How well do first-principles methods describe CeRhIn5 (P4/mmm)?

C11. Measurements give 146.7 GPa (tetragonal HoCoGa5 type, single crystal, 300 K, resonant ultrasound spectroscopy). Calculations give 82.6 GPa with vdW-DF2, 149 GPa with PBEsol, 143 GPa with r2SCAN+D4, 146 GPa with r2SCAN+rVV10, 94.3 GPa with BLYP, 125 GPa with optB88-vdW, 147 GPa with AM05, 116 GPa with LAK, 147 GPa with revPBE+D3 and 158 GPa with LDA.

C66. Measurements give 41.8 GPa (tetragonal HoCoGa5 type, single crystal, 300 K, resonant ultrasound spectroscopy). Calculations give 24.8 GPa with vdW-DF2, 41.7 GPa with PBEsol, 35.9 GPa with LAK, 43 GPa with LDA, 36.1 GPa with optB88-vdW, 43.2 GPa with revPBE+D3, 42.2 GPa with AM05, 40.6 GPa with r2SCAN+D4, 41.4 GPa with r2SCAN+rVV10 and 27.8 GPa with BLYP.

Lattice constant c. Experiment gives 7.544 Å (single crystal, single-crystal X-ray diffraction), 7.542 Å (tetragonal), 7.521 Å (tetragonal HoCoGa5-type, single crystal, 1.9 K, single-crystal neutron diffraction) and 7.538 Å (tetragonal HoCoGa5 type, single crystal, powder x-ray diffraction). Calculations give 7.503 Å with r2SCAN+D4, 7.49 Å with SCAN, 7.574 Å with PBE0, 7.53 Å with r²SCAN, 7.487 Å with r2SCAN+D3, 7.574 Å with optB88-vdW, 7.475 Å with MS2, 7.593 Å with HSE06, 7.659 Å with RPBE, 7.764 Å with BLYP, 7.354 Å with LDA, 7.431 Å with PBEsol, 7.539 Å with r2SCAN0 and 7.563 Å with PBE.